Computed values

Task: estimate the LDA result for InBN₂ [P4̄m2] (+1.5% uniaxial strain along [110]).
Answer: cell volume per atom 9.8 Å³ per atom

Task: estimate the MACE-MPA-0 (machine-learned potential) result for AgAuO₂ (silver gold oxide) [P3̄m1].
Answer: enthalpy of formation 0.04 eV per atom

Q: What does HSE06 give for HfPtSi (hafnium platinum silicide) [F4̄3m]?
A: The calculated band-gap energy is 1.86 eV.

Q: What does r²SCAN give for Al₄NPAs₂ [R3m]?
A: The a-axis length is 3.761 Å, the lattice constant c is 37.03 Å, the mass per unit volume is 3.325 g/cm^3, the average distance from each atom to its closest neighbor is 2.220 Å, the d_min(As–first shell) is 2.370 Å and the d_max from As to its first coordination shell is 2.437 Å.

Task: estimate the GGA-PBEsol result for LaAu₂Si₂ (lanthanum gold silicide) [I4/mmm] (-1% biaxial strain in the (001) plane).
Answer: density of states within about 0.2 eV of the Fermi energy 0.260 states/eV per atom, strain energy 2.005 meV atom⁻¹ and mean in-plane stress σ_∥ (positive = tensile) -1.706 GPa

Task: estimate the LDA result for NbFeSb (niobium iron antimonide) [F4̄3m].
Answer: lowest ω_opt(Γ) (< 0 if imaginary) 217.8 cm-1

Task: estimate the rVV10 result for SnSiTe [P4/nmm].
Answer: bulk modulus B 37 GPa

Task: estimate the r²SCAN result for In₄TeSe₂S [Cm].
Answer: cell volume per atom 29.1 Å³ per atom

Q: What does Stillinger-Weber (force field) give for Zn₅Hg₂STe₆ [R3m] (remark: without LO-TO splitting)?
A: The highest optical phonon frequency at Γ is 389 cm-1.

Q: What does r2SCAN+D4 give for ordered In₀.₇₅Al₀.₂₅N [Pm] (+0.75% biaxial strain in the (100) plane)?
A: The calculated E_g^dir is 0.746 eV.

Task: estimate the BLYP+D3 result for ordered Cd₀.₅Hg₀.₅Cl₂ [C2/m].
Answer: effective mass of electrons 0.40 m0

Q: What does GGA-PBEsol give for ordered Ge₁.₅Si₁.₅Sb₄ [Pm]?
A: The average of the 3 shortest interatomic distances from the Sb site is 2.679 Å.

Measurements on unstrained K2As2SnS6 (P-3) find a volume of 25.59 Å³/atom (293 K, diffraction).
Task: estimate the GGA-PBEsol result for K2As2SnS6 [P-3] (-0.75% uniaxial strain along [11-20]).
Answer: cell volume per atom 25.1 Å³ per atom

Task: estimate the PBE+U result for Sr₁₁Eu₃Sn₃As₁₂ (strontium europium tin arsenide) [R3].
Answer: cell volume per atom 30.1 Å³ per atom

Q: What does LDA (VWN) give for Rh2Bi [Fm-3m]?
A: The density of states within about 0.2 eV of the Fermi energy is 0.487 states/eV per atom and the Fermi velocity averaged over the Fermi surface is 6.117 10⁵ m/s.

Q: What does GGA-PBE give for NbZrSe₂Te₂ [P2/m]?
A: The cell volume per atom is 28.2 Å³ per atom.

Task: estimate the PET-OMat-S (machine-learned potential) result for Mn2NiSn [Ama2].
Answer: cell volume per atom 14.1 Å³ per atom

Task: estimate the r2SCAN+rVV10 result for a sheet of WSeTe.
Answer: conduction band minimum below the vacuum level 3.62 eV

When MgS (Fm-3m) is measured, the volume is 17.61 Å³/atom (diffraction).
Q: What does GGA-PBE give for rocksalt MgS [Fm3̄m]?
A: The cell volume per atom is 17.9 Å³ per atom.

Q: What does GGA-PBE give for ordered Hf₀.₇₅Zr₀.₂₅O₂ [P4̄m2]?
A: The a-axis length is 3.607 Å, the lattice constant c is 10.50 Å, the mass per unit volume is 9.172 g/cm^3, the average distance from each atom to its closest neighbor is 2.075 Å, the d_min(O–first shell) is 2.073 Å and the d_max from O to its first coordination shell is 2.079 Å.

Q: What does r²SCAN give for an isolated sheet of PtTe₂ (platinum telluride) (+2.25% uniaxial strain along a shortest lattice vector)?
A: The E_vac − E_VBM is 4.88 eV.

Q: What does vdW-DF-C09 give for NbZrPbSrO₆ [I4̄] (remark: doubtful: it includes the strain energy of another functional's geometry)?
A: The enthalpy of formation is -2.96 eV per atom.

Task: estimate the GGA-PBE result for ordered In₀.₇₅Ga₀.₂₅As [P4̄3m] (on the lattice of In3GaSb4) (remark: doubtful).
Answer: lowest ω_opt(Γ) (< 0 if imaginary) 51.25 cm-1

Task: estimate the GGA-PBEsol result for K₂PtC₂ (potassium platinum carbide) [P3̄m1].
Answer: cell volume per atom 23.4 Å³ per atom

Q: What does GGA-PBE give for RbBaI₃ (rubidium barium iodide) [Pnma] (remark: doubtful)?
A: The direction-averaged hole mass m_h (harmonic mean) is 0.995 m0.

Q: What does GGA-PBEsol give for ordered AlAs₀.₆Sb₀.₄ [Imm2]?
A: The calculated E_g^dir is 0.747 eV.

Task: estimate the GGA-PBEsol result for the Gd-Fe-Al compound GdFe₄Al₈ [I4/mmm].
Answer: density of states within about 0.4 eV of the Fermi energy 0.582 states/eV per atom, DOS spin polarization near E_F -28.66 % and largest atomic spin magnetic moment 6.909 Bohr magnetons

When unstrained MgO (Fm-3m) is measured, the refractive index is 1.73 (at 589 nm). When unstrained MgO (rocksalt, Fm-3m) is measured, the electronic permittivity is 2.95 (single crystal, 295 K, infrared reflectance).
Task: estimate the GGA-PBEsol result for MgO (magnesium oxide) [Fm3̄m] (-1.6% biaxial strain in the (001) plane).
Answer: relative permittivity ε_r (electronic contribution, averaged over directions) 3.246, static refractive index n(0) averaged over directions 1.802 and extraordinary minus ordinary refractive index 0.018

Q: What does GGA-PBE give for Cr3Si-type Nb₃Sb (-1.6% uniaxial strain along [001])?
A: The strain energy is 4.372 meV atom⁻¹ and the stress along the uniaxial loading direction (positive for tension) is -4.631 GPa.

As measured, PdSe2 (Pbca) at ambient pressure has a volume of 21.20 Å³/atom (diffraction).
Q: What does GGA-PBE give for pyrite PdSe₂ (at 3 GPa)?
A: The cell volume per atom is 19.9 Å³ per atom.

Task: estimate the GGA-PBE result for Pb2ZrTiO6 [P4mm].
Answer: calculated E_g^dir 2.556 eV

Task: estimate the PBE+D3(BJ) result for AuAlO2 [P3m1].
Answer: Fermi velocity averaged over the Fermi surface 1.334 10⁵ m/s